Crystal; Symmetry; Method; Cell volume per atom [Å3/atom]; experiment
GdNiGeH2; P63/mmc; DFT-r2SCAN; 11.8; -
trigonal Nb₂PI₂; P-3m1, No. 164; DFT-PBE; 27.4; -
orthorhombic Ta₃Rh₃ZnSb₂; Imm2, No. 44; DFT-HSE06; 18.6; -
Cu2ZnTiS4; I-4; r²SCAN+rVV10; 18.6; -
orthorhombic Sc₂WO₆; P2₁2₁2₁, No. 19; DFT-PBEsol; 11.2; -
tetragonal LaY₂Ga; P4/mmm, No. 123; DFT-r2SCAN; 28.2; -
monoclinic Fr₂SnBi₂; C2/m, No. 12; r²SCAN+rVV10; 44.7; -
tetragonal LaZn₂Sn₂; I4/mmm, No. 139; DFT-r2SCAN; 23.5; -
rhombohedral AgZnScS₃; R3m, No. 160; DFT-r2SCAN; 21.2; -
orthorhombic Cu₃Sn; Pnma, No. 62; DFT-r2SCAN; 14.6; Cu3Sn (Cmcm): volume 14.29 Å³/atom (293 K, diffraction)
orthorhombic Ba₂ZrSeS₃; Immm, No. 71; r²SCAN+rVV10; 28.9; -
Cs2TlSbI6; R-3; r²SCAN+rVV10; 47.2; -